Computed values

| compound | space group | case | method | bulk modulus [GPa] | measured |
|---|---|---|---|---|---|
| La₄Zn₃Cu | Pmm2 | - | PET-OMat-S (machine-learned potential) | 39 | - |
| Fe₂Pt₃Ni₇ | C2/m | - | EAM (force field) | 199 | - |
| KFeO₃ | Pm3̄m | in the unit cell of KOsO₃ | r2SCAN meta-GGA | 92 | - |
| tantalum monocarbide | P6₃/mmc | NiAs-type starting geometry | DFT (PBEsol) | 316 | TaC (Fm-3m): bulk modulus = 344 GPa (room-temperature experiment of Brown et al. 1966) |
| V4AuAlSi2 | P-6m2 | - | DFT (PBEsol) | 138 | - |
| TaSTe | F4̄3m | in the unit cell of HfSTe | PET-OMat-S (machine-learned potential) | 25 | - |
| ScAg₅ | C2/m | - | SevenNet-0 (machine-learned potential) | 82 | - |
| Y₂H₂FBr₃ | P3m1 | - | PET-MAD-S 1.6+D3(BJ) (machine-learned potential) | 35 | - |
| Be₃Cd₃SeTe₅ | P3m1 | - | r2SCAN meta-GGA | 49 | - |
| Be₂SbN₃ | Cmc2₁ | - | PET-OMat-S (machine-learned potential) | 162 | - |
| MnCo₂Tl₃ | P4/mmm | - | MACE-MPA-0 (machine-learned potential) | 84 | - |
| Ni3AuC | Pm-3m | - | DFT (PBEsol) | 234 | - |